Computed values

Calculations on tungsten chromium nitride (W₂Cr₅N₇) (P-6m2) with PET-OMat-S (machine-learned potential) yield a Hill shear modulus of 160.6 GPa, an E_VRH of 401.8 GPa, an elastic tensor component C11 of 511.0 GPa, an elastic tensor component C12 of 133.8 GPa, an elastic tensor component C13 of 108.2 GPa and an elastic tensor component C33 of 718.6 GPa.
When BN (F-43m) is measured, the shear modulus is 405 GPa (cubic (c-BN)), the Young's modulus is 850 GPa (cubic, polycrystal, bulk, 100 nm indent depth, nanoindentation), the C11 is 820 GPa (cubic, 298 K), the C12 is 190 GPa (cubic (c-BN)) and the C44 is 480 GPa. Calculations on c-BN with PBE+D3 yield a Hill shear modulus of 389.7 GPa, an E_VRH of 870.9 GPa, an elastic tensor component C11 of 791.7 GPa, an elastic tensor component C12 of 173.3 GPa and an elastic tensor component C44 of 454.9 GPa.
Calculations on CsKPtCl₃Br₃ (R3m) (on the lattice of CsRbPtCl3Br3) with PET-MAD-S 1.6 (machine-learned potential) yield a Hill shear modulus of 5.79 GPa, an E_VRH of 14.67 GPa, an elastic tensor component C11 of 18.26 GPa, an elastic tensor component C12 of 6.11 GPa, an elastic tensor component C13 of 6.33 GPa and an elastic tensor component C33 of 20.70 GPa.
Calculations on barium scandium bismuth oxide (Ba₂ScBiO₆) (P4/mmm) with MACE-MPA-0 (machine-learned potential) yield a Hill shear modulus of 66.68 GPa, an E_VRH of 165.5 GPa, a Poisson's ratio (Voigt–Reuss–Hill average) of 0.241, a longitudinal wave velocity of the polycrystalline aggregate of 5.407 km/s, a polycrystalline shear wave velocity of 3.158 km/s and a θD from the mean sound velocity of 418.1 K.
With Stillinger-Weber (force field), we obtain for Hg5SeTe4 (I-4) a Hill shear modulus of 15.12 GPa, an E_VRH of 40.69 GPa, an elastic tensor component C11 of 61.62 GPa, an elastic tensor component C12 of 33.90 GPa, an elastic tensor component C13 of 36.49 GPa and an elastic tensor component C33 of 59.10 GPa.
With MEAM (force field), we obtain for Co₅Cu intermetallic (P-6m2) a Hill shear modulus of 79.78 GPa, an E_VRH of 210.5 GPa, an elastic tensor component C11 of 317.2 GPa, an elastic tensor component C12 of 141.6 GPa, an elastic tensor component C13 of 130.8 GPa and an elastic tensor component C33 of 308.9 GPa.
Measurements on Ti (P63/mmc) find a shear modulus of 43.8 GPa (293 K). Measurements on Ti (α, hcp, P63/mmc) find a Young's modulus of 116 GPa (annealed). Calculations on Ti (Fm-3m) with GFN1-xTB (tight binding) yield a Hill shear modulus of 61.62 GPa, an E_VRH of 163.0 GPa, an elastic tensor component C11 of 222.3 GPa, an elastic tensor component C12 of 118.4 GPa and an elastic tensor component C44 of 69.03 GPa.
Calculations on gallium aluminum nitride (GaAl₃N₄) (P-43m) with PBEsol+D3(BJ) yield a Hill shear modulus of 112.1 GPa, an E_VRH of 285.1 GPa, an elastic tensor component C11 of 289.3 GPa, an elastic tensor component C12 of 167.7 GPa and an elastic tensor component C44 of 168.7 GPa.